Calculated properties

SnY₂Ge [C2/m], m/n superlattice, m = 2, n = 2; DFT (PBEsol); bulk modulus 78 GPa
FeCo4Pt [Amm2]; EAM (force field); bulk modulus 176 GPa
CuFeNiCo [Pmm2], m/n superlattice, m = 1, n = 1; PET-OMat-S (machine-learned potential); bulk modulus 165 GPa
rock salt ZnO [Fm3̄m]; DFT (PBEsol); bulk modulus 189 GPa; vs experimental value: bulk modulus 191 GPa (powder, 300 K, X-ray P-V-T Birch-Murnaghan fit)
wurtzite MgO [P63mc]; DFT (PBEsol); bulk modulus 112 GPa; vs experimental value: MgO (Fm-3m): bulk modulus 160.3 GPa (ground-state structure, not zinc-blende)
YbPtSb [F-43m]; SevenNet-l3i5 (machine-learned potential); bulk modulus 83 GPa
CaSrO₂ [P3̄m1], m/n superlattice, m = 3, n = 3; rigid-ion Morse (force field); bulk modulus 95 GPa
InAlRh₂ [Fm3̄m], m/n superlattice, m = 1, n = 1; MACE-MPA-0 (machine-learned potential); bulk modulus 166 GPa
NiPtCo₄ [P6/mmm]; PET-OMat-S (machine-learned potential); bulk modulus 192 GPa
ScLuCs₂Te₄ [R3̄m], m/n superlattice, m = 1, n = 1; PET-OMat-S+D3(BJ) (machine-learned potential); bulk modulus 31 GPa
In₂AuCuPd₆ [P1̄], m/n superlattice, m = 2, n = 2; MACE-MPA-0 (machine-learned potential); bulk modulus 131 GPa
Ga₃Rh₂Ir [P4/mmm]; DFT (PBEsol); bulk modulus 222 GPa